Calculated properties

Q: What does rVV10 give for LaIBr2 (Cmc2_1)?
A: The volume is 35 Å^3/atom.

Task: estimate the r²SCAN result for TiW3 (Cmcm).
Answer: bulk resistivity at room temperature 12 uOhm cm

Task: estimate the LDA result for In5AlP6 (P3m1).
Answer: average electron effective mass 0.08 m₀

Q: What does GGA-PBEsol give for Li2BeSnTe4 (I-4)?
A: The average electron effective mass is 0.43 m₀.

Q: What does r2SCAN+SOC give for Os3As2 (P-3m1) (applied [0001]–[11-20] shear of +3%)?
A: The mean density of states in a window of roughly ±0.2 eV centred on E_F is 0.701 states/eV per atom, the strain energy is 3.977 meV per atom and the shear component of the stress tensor is 2.644 GPa.

Task: estimate the PET-OMat-S (machine-learned potential) result for Cs2HgPbS4 (C2).
Answer: ΔE_f -0.6 eV per atom

Task: estimate the GGA-PBEsol result for Hf2Au3 (P4/nmm).
Answer: volume 18 Å^3/atom

Q: What does GGA-PBEsol give for KNa2Sb (Fm-3m) (remark: without LO-TO splitting)?
A: The maximum zone-center phonon frequency (no LO-TO splitting) is 146 cm^-1.

Task: estimate the vdW-DF-cx result for wurtzite ZnS (P6_3mc).
Answer: volume 20 Å^3/atom
When ZnS (P63mc) is measured, the volume is 19.81 Å³/atom (diffraction).

Q: What does PET-MAD-S 1.6 (machine-learned potential) give for Ga2Al3P2N3 (R3m)?
A: The softest optical mode frequency at q = 0 (negative if unstable) is 68.95 cm^-1.

Q: What does AM05+U give for Fr2CuAgS3O (Cm) (remark: doubtful: the cell and its end members may not have kept one structure)?
A: The E_mix (ref. Fr2CuAgO4 and Fr2CuAgS4, both Amm2) is 19.82 meV per atom.

Task: estimate the AM05 result for NaBi2TaO6 (R3) (biaxially strained by -3% in the (10-10) plane).
Answer: calculated minimum direct energy gap 2.958 eV